L21 Ru2MnSi: theory against experiment

Lattice constant a. Calculations give 5.925 Å with BEEF-vdW, 5.909 Å with PBE, 5.844 Å with HSEsol, 5.854 Å with SCAN, 5.886 Å with PBE0, 6.04 Å with vdW-DF2, 5.887 Å with HSE06, 5.846 Å with PBEsol, 5.869 Å with r²SCAN+D4, 5.802 Å with LDA, 5.832 Å with revPBE+D3, 5.883 Å with r2SCAN, 5.853 Å with revTPSS and 5.885 Å with rev-vdW-DF2. Experiment gives 5.887 Å (powder).